Simulation summary

Gd2S3-type Sc2O3 [Pnma] by DFT (PBE) → CBM effective mass 0.94 m₀
rock-salt TaC [Fm3̄m] by DFT (PBE) → bulk modulus B 329 GPa; vs lab value: bulk modulus 344 GPa (room-temperature experiment of Brown et al. 1966)
SnSiO4 [P321] by r2SCAN meta-GGA → mean atomic volume 19.4 Å^3/atom
GaBAsP [R3m], +0.75% uniaxial strain along [1-100] by rev-vdW-DF2 → mean atomic volume 17.2 Å^3/atom
Fe₂CoPt [P6̄m2] by SevenNet-0 (machine-learned potential) → heat of formation 0.00 eV per atom
WSe₃ [P6/mmm] by PET-OMAD-S (machine-learned potential) → elastic stiffness constant C44 9.94 GPa
CdSb [Pbca], +1.5% biaxial strain in the (001) plane, other dimensions held by PBE+D3 (remark: doubtful: the gap is so narrow that the bands may be crossed or inverted) → calculated Eg^dir 0.288 eV
Ti₇C₃N₄ [I4mm], (001) in-plane biaxial strain of +3% by DFT (PBEsol) → strain perpendicular to the (001) plane -1.247 %
InAlO₃ [R3̄c] by DFT (PBEsol) → length of lattice vector a 5.182 Å, lattice parameter c 12.84 Å, theoretical density 6.330 g/cm3, average nearest-neighbor distance ⟨dNN⟩ 1.943 Å
Zr₂CS MAX phase [P6₃/mmc], at p = 7.5 GPa by MACE-MPA-0 (machine-learned potential) → mean atomic volume 14.9 Å^3/atom; vs lab value: Zr2CS (P63/mmc) at ambient pressure: volume 15.12 Å³/atom (diffraction)
rutile (TiO₂) by revTPSS (remark: doubtful) → CBM effective mass 0.87 m₀; vs lab value: TiO2 (anatase, I41/amd): electron mass 1 m_e (single crystal)
TmFe₂Al₁₀ [Cmcm] by DFT (PBE) → length of lattice vector a 8.918 Å, unit-cell edge length b 10.10 Å, lattice parameter c 8.949 Å
Sc3V3Tl2C2 [P-4m2] by DFT (PBE) → length of lattice vector a 4.345 Å, lattice parameter c 8.572 Å, theoretical density 7.393 g/cm3, average nearest-neighbor distance ⟨dNN⟩ 2.308 Å, shortest bond length from Sc to its first coordination sphere 2.172 Å, maximum first-shell bond length around scandium 2.250 Å
In₅Bi₃ [I4/mcm], at p = 4 GPa by DFT (PBE) → calculated band gap 0.00 eV; vs lab value: In5Bi3 (I4/mcm) at ambient pressure: band gap 0 eV (a metal, no gap)
AuCu I, (001) in-plane biaxial strain of +1%, no out-of-plane cell relaxation by DFT (PBEsol) → lowest zone-center optical phonon frequency (negative if imaginary) 137.8 cm⁻¹
Co3PdTe4 [P2/m], -3.6% biaxial strain in the (100) plane by DFT (PBEsol) (remark: doubtful) → D(E) averaged from about 0.2 eV below to about 0.2 eV above EF 0.929 states/eV per atom